| Compound | Space group | expt. | Functional | Shear modulus [GPa] | Young's modulus of elasticity [GPa] |
|---|---|---|---|---|---|
| CaZr₂N₃ | P3̄m1 | - | PBEsol | 147 | 355 |
| ScTiPd₆ | Fm3̄m | - | r2SCAN | 82 | 213 |
| baria | P6₃/mmc | BaO (Fm-3m): shear modulus = 35.4 GPa | r2SCAN | 15 | 41 |
| KAgTe | P6₃/mmc | - | r2SCAN+rVV10 | 17 | 44 |
| TiMoB₂C | R3m | - | PBEsol | 182 | 453 |
| K₂PbTeCl₂ | I4/mmm | - | r2SCAN+rVV10 | 14.1 | 36.2 |
| Hf₂Ta₂C₂AsP | P6̄m2 | - | PBEsol | 149 | 364 |
| Zr3Os2AuSb3 | Imm2 | - | PBEsol | 64 | 167 |
| MoTc₆Ni | P6̄m2 | - | PBEsol | 124 | 328 |
| LiBTe₂ | I4̄2d | - | r2SCAN+rVV10 | 21 | 55 |
| Al₆As₄O₁₅ | P1̄ | - | r2SCAN | 39 | 100 |
| NaTlBi₂ | P3̄m1 | - | r2SCAN+rVV10 | 8 | 21 |
| Bi2SiO5 | Cmc21 | - | r2SCAN | 51 | 125 |
| TlAlW₂O₈ | P3̄m1 | - | r2SCAN+rVV10 | 31 | 78 |
| GeSiTe3 | P-3 | - | r2SCAN+rVV10 | 9 | 24 |
| Sn₃TeSe₂ | Pnma | - | r2SCAN+rVV10 | 17 | 43 |